DFT results

With PBE, we obtain for antiperovskite BiCa3N (space group #221) a net magnetic moment μ of 0.0 μ_B/atom.
As measured, Cu3KS2 (C2/m) has a band gap of 1.46 eV (powder, UV-vis absorption). Calculations on Cu3KS2 (space group #164) with HSE06 yield a calculated lowest direct bandgap of 2.58 eV.
With r2SCAN+rVV10, we obtain for RaRb4As2 (space group #24) a formation enthalpy of -0.6 eV/atom.
Calculations on CdPbOCl2 (space group #14) with r²SCAN yield a net magnetic moment μ of 0.0 μ_B/atom.
Calculations on γ-In2Se3 with a fit to the RPA's screening (on r2SCAN's bands) yield an inverse screening radius of 1.17 Å⁻¹.
Measurements on RuNb (Pm-3m) find a volume of 16.14 Å³/atom (diffraction). Calculations on CsCl-type RuNb with r²SCAN yield a mean atomic volume of 16 Å^3/atom.
Calculations on AlLiNa2F6 (space group #225) with G0W0 from r2SCAN yield a lowest direct r2SCAN+G0W0 bandgap of 12.24 eV and a G₀W₀/r²SCAN gap difference E_g(direct) − E_g(fundamental) of 0.00 eV.
Calculations on CdNi3O4 (space group Pm-3n) with r²SCAN yield a net magnetic moment μ of 0.2 μ_B/atom.
With r²SCAN, we obtain for WZnPb2O6 (space group #146) a net magnetic moment μ of 0.0 μ_B/atom.
With PBE, we obtain for ReZn2LiN4 (space group #31) a net magnetic moment μ of 0.0 μ_B/atom.
With r²SCAN, we obtain for Be4MnTi (space group #216) a ρ of 3.90 g cm⁻³, an atomisation energy per atom of 4.15 eV/atom and a density of states at the Fermi level of 0.253 per eV per atom.
With r²SCAN, we obtain for BeV2O6 (space group I4/mmm) a ρ of 1.68 g cm⁻³, a formation energy with respect to competing phases of 3 meV/atom and an atomisation energy per atom of 5.93 eV/atom.